YScN2 (P4/mmm), +1.6% [110] uniaxial strain by GGA-PBE (remark: without LO-TO splitting) → top zone-centre optical mode 516 cm⁻¹
nitratine (sodium nitrate), [0001]–[11-20] shear strain: +2.25% by GGA-PBEsol (remark: doubtful) → hole eff. mass (directional harmonic avg.) 6.798 m₀
alpha-GeTe (R3m) by GGA-PBE → atomic volume 28.7 Å³ per atom; vs measured: GeTe (Fm-3m): volume 27.27 Å³/atom (diffraction)
K2ClBr (R-3m) by BLYP → min. optical phonon freq. at Γ (imag. as negative) 73.86 cm⁻¹, average ε∞ 2.340
Mo8CoSi2Sb4 (I-42m) by GGA-PBE → atomic volume 16.6 Å³ per atom
BaAl2ZrO6 (P21/m) by MACE-MPA-0 (machine-learned potential) (remark: without LO-TO splitting) → top zone-centre optical mode 843 cm⁻¹
Pb2NbSnO6 (P4/mmm) by r²SCAN → electronic density of states near the Fermi level (within about 0.2 eV) 0.379 states/eV per atom
PdCoOSe (R3m), +1.5% uniaxial strain along [0001], other dimensions held by CHGNet 0.3.0 (machine-learned potential) → strain energy per atom 0.260 meV atom⁻¹, tension-positive uniaxial stress 0.722 GPa
ZrRuSi (P-62m) by GGA-PBE → electronic density of states near the Fermi level (within about 0.2 eV) 0.460 states/eV per atom
4H-silver (P63/mmc) by GGA-PBEsol (remark: doubtful) → average vF 13.53 10⁵ m/s
hafnium silicate (HfSiO4) (Pmma) by r²SCAN → atomic volume 22.6 Å³ per atom; vs measured: HfSiO4 (I41/amd): volume 10.73 Å³/atom (diffraction)
YInAlN3 (Imm2) by HSE06@PBE → computed band-gap energy 2.49 eV
AsI3 (R-3) by PBE+D3(BJ) → formation energy per atom -0.52 eV per atom; vs measured: formation enthalpy -0.15 eV/atom (298 K)
KCdSb (P4/nmm) by r²SCAN → atomic volume 32.2 Å³ per atom
Cd2ZnS3 (P3m1), on the lattice of Cd2ZnSe3 by MACE-MPA-0 (machine-learned potential) → bulk modulus B 26 GPa
Cr4Mn3AgO12 (Im-3) by PBE+U → magnetic moment 1.10 μB/atom
silver copper sulfide (AgCuS) (Cmcm), -3.6% biaxial (010) strain at constant perpendicular cell length by GGA-PBE → mean nearest-neighbor separation 2.310 Å, smallest first-neighbour distance of silver 2.446 Å, d_max from Ag to its first coordination shell 2.446 Å
AlSb (F-43m) by GGA-PBEsol → formation energy per atom -0.11 eV per atom; vs measured: formation enthalpy -50.2 kJ/mol
GeSi4C7 (P-6) by GFN1-xTB (tight binding) (remark: doubtful: it relaxed to a cell whose proportions differ from the given one's by over 8%) → atomic volume 15.1 Å³ per atom
TaNbSe5 (Pmn21) by GGA-PBE → electron band mass 0.73 m₀
rock-salt NaBr (Fm-3m), +3% uniaxial strain along [001] by SevenNet-0 (machine-learned potential) → atomic volume 27.9 Å³ per atom; vs measured: unstrained NaBr (Fm-3m): volume 26.64 Å³/atom (diffraction)
Ca2ZrSnO6 (P4/mmm) by GGA-PBE → formation energy per atom -2.54 eV per atom
gallium-I, -0.8% [010] uniaxial strain by MACE-MPA-0 (machine-learned potential) → min. optical phonon freq. at Γ (imag. as negative) 60.20 cm⁻¹
VPt2Se4Te2 (P-3m1), (0001) biaxial strain, ε = +1% by PBE+D3(BJ) → atomic volume 21.8 Å³ per atom
EuAl2Si2 (P-3m1), +0.5% uniaxial strain along [0001] by r²SCAN → magnetic moment 1.38 μB/atom; vs measured: unstrained EuAl2Si2 (P-3m1): saturation moment per atom 1.4 μB (single crystal, in a saturating field, 2 K, SQUID magnetisation)
orthorhombic perovskite yttrium scandate by GGA-PBE → atomic volume 12.5 Å³ per atom
cubic ruthenium ditelluride, (001) biaxial strain, ε = +3% by GGA-PBE → strain energy per atom 31.80 meV atom⁻¹, average in-plane normal stress (+ tensile, − compressive) 7.069 GPa
In4Ga3P2As5 (R3m), -2.4% biaxial strain in the (0001) plane by GGA-PBE → atomic volume 25.3 Å³ per atom
GaAlAsSb (R3m), +2% biaxial (0001) strain at constant perpendicular cell length by GGA-PBE → strain energy per atom 8.486 meV atom⁻¹, average in-plane normal stress (+ tensile, − compressive) 2.520 GPa
CdZnTe2 (P-4m2), -1.5% [100] uniaxial strain by bond-order (force field) → atomic volume 30.4 Å³ per atom
SnSiGe2 (P3m1) by GGA-PBE (remark: doubtful: it includes the strain energy of another functional's geometry) → formation energy per atom 0.12 eV per atom
TaW2Nb (F-43m) by GGA-PBEsol → electronic density of states near the Fermi level (within about 0.2 eV) 0.658 states/eV per atom, average vF 7.129 10⁵ m/s, Drude ħω_p (rms average over x, y and z) 8.045 eV, bulk resistivity × MFP, directional mean 6.413 10⁻¹⁶ Ω m²